[r²SCAN] MgHf4InN2 [No. 187], (11-20) surface, 8.0 Å thick layer: nearest-neighbor distance averaged over all atoms = 2.372 Å, separation of the film's two opposite outermost atomic planes = 6.545 Å, smallest interatomic separation = 2.066 Å
[r2SCAN+D3(BJ)] SbSeCl [R-3m], sheet, 2 layers: ionization energy = 5.98 eV
[GGA-PBEsol] Nb2WSi6 [No. 21], neutral niobium on the tungsten site, vs. pure elements, 36 atoms/cell: E_f = -0.77 eV
[HSE06] Sr2SnO4 (strontium orthostannate) [No. 64], palladium substituting for tin, 1 out of 4: theoretical largest gap near E_F = 3.421 eV, theoretical gap between the highest occupied and lowest unoccupied levels = 3.421 eV [measured: undoped Sr2SnO4 (Cmce): optical gap 4.6 eV (roughly, at an unstated temperature, by optical absorption)]
[OFR2] Ba5Sr4 [No. 139], neutral interstitial hydrogen, 27-atom supercell: electronic DOS in a window of about ±0.4 eV centered on the Fermi energy = 1.459 states/eV per atom
[GGA-PBEsol] Sr2CdTeO6 [No. 12], neutral interstitial lithium, 30-atom supercell: theoretical largest gap near E_F = 1.703 eV, theoretical gap between the highest occupied and lowest unoccupied levels = 0.000 eV [measured: undoped Sr2CdTeO6 (P21/c): band gap 3.8 eV (powder, diffuse reflectance)]
[SevenNet-l3i5 (machine-learned potential)] ordered Cd0.5Zn0.5In2O4 [No. 12], neutral zinc self-interstitial, vs. pure elements, 28 atoms/cell: E_f = 1.87 eV
[PBEsol+DMFT] FeCuAl [No. 129], (100) surface, 5.8 Å thick layer: largest long-lived d-shell local moment in the paramagnetic state = 2.576 Bohr magnetons, largest unscreened (instantaneous) d-shell local moment = 2.751 Bohr magnetons